compound  space group  case  functional  remark  result  measured
gray As  R-3m  +2% uniaxial strain along [1-100]  PET-OMAD-S+D3(BJ) (machine-learned potential)  doubtful: it relaxed to a cell whose proportions differ from the given one's by over 8%  volume 19.8 Å3/atom  unstrained As (R-3m): volume 21.52 Å³/atom (299 K, diffraction)
Pt2NiAgGa4  Pm, No. 6  -  HSE12s  -  computed bandgap 0.00 eV  -
Ca2MnO3  Immm  +1.2% uniaxial strain along [010]  DFT (LDA)  -  maximum atom-resolved spin moment 4.283 μ_B  -
InAl5As3P3  P3m1, No. 156  uniaxial [11-20] strain of -2.25%, laterally clamped  DFT-PBEsol  doubtful: the gap is so narrow that the bands may be inverted  hole conductivity effective mass (directional harmonic mean) 0.280 m_0  -
C4H12Br6O4Ta2  P-1, No. 2  -  HSE06+D3  -  computed minimum direct band gap 3.629 eV  -
C2N2S3  Pnma, No. 62  under an applied pressure of 4 GPa  rVV10  doubtful  conduction-band effective mass 0.68 m_0  -
SiS  Cmc21  +0.75% uniaxial strain along [100]  DFT (LDA)  -  volume 20.8 Å3/atom  -
LaWO4  Cmmm, No. 65  -  DFT-r2SCAN  -  bulk modulus 174 GPa  -